monoclinic VSn₃S₆Se₂ (Cm, #8), neutral Sn vacancy (next to 4 S and 2 Se), 24-atom cell; CAM-B3LYP; calculated widest gap near the Fermi level 3.884 eV; calculated gap between filled and empty levels 3.884 eV; net spin moment of the cell 0.000 μB; largest spin moment on one atom 0.005 μB
monoclinic magnesium hafnium titanium nitride (Mg₃Hf₂TiN₆) (C2/m, #12); GGA-PBEsol; calculated widest gap near the Fermi level 0.706 eV; calculated gap between filled and empty levels 0.706 eV
rhombohedral indium gallium zinc oxide (InGaZnO₄) (R3m, #160); PBE0-1/3; calculated widest gap near the Fermi level 4.679 eV; calculated gap between filled and empty levels 4.679 eV; vs measured: InGaZnO4 (R-3m): band gap = 3.27 eV (powder, optical gap)
CsNiC2N2Cl (I4/mmm); HSE; calculated widest gap near the Fermi level 3.320 eV; calculated gap between filled and empty levels 3.320 eV; largest spin moment on one atom 1.575 μB
rhombohedral AgF₂H (R3̄m, #166), neutral F vacancy, 32-atom cell; GGA-PBEsol (remark: doubtful: the moment doesn't fit the electron count, so bands are partly filled on this k-mesh); calculated widest gap near the Fermi level 1.053 eV; calculated gap between filled and empty levels 0.000 eV
trigonal GaAl₅P₅As (P3m1, #156), Ge-for-Al substitution (site 4 of 5), 1 in 20; HSE (remark: doubtful); calculated widest gap near the Fermi level 1.104 eV; net spin moment of the cell 0.500 μB; largest spin moment on one atom 0.008 μB
cubic Sn₆SiO₈ (F4̄3m, #216), Ge-for-Sn substitution, 4.17% Ge; HISS (remark: doubtful: the cells may differ in a second way, such as a distortion that only some of them made, so their differences needn't come from the stated change); calculated widest gap near the Fermi level 2.380 eV; calculated gap between filled and empty levels 2.380 eV
monoclinic Ga₄Al₂N₅P (Cm, #8); r²SCAN+D4; calculated widest gap near the Fermi level 0.412 eV; calculated gap between filled and empty levels 0.412 eV